First-principles data

According to DFT-r2SCAN, Sr₄CdSn₁₁O₁₆ (P1) has a V/N of 18.2 Å^3/atom.

According to DFT-PBEsol, AlB2-type uranium diboride has a V/N of 10.7 Å^3/atom. Experimentally, it has a volume of 11.28 Å³/atom (diffraction).